Calculated properties

crystal; space group; functional; volume [Å³ per atom]; experimental value
MgIn2S4; P3m1; r²SCAN+rVV10; 23.8; MgIn2S4 (Fd-3m): volume = 21.80 Å³/atom (diffraction)
Al6LaSc2; I4_1/amd; PBE; 19.8; -
CoMgO2; Pna2_1; r²SCAN+U; 11.9; -
Be2FeN2; P-3m1; r²SCAN; 7.6; -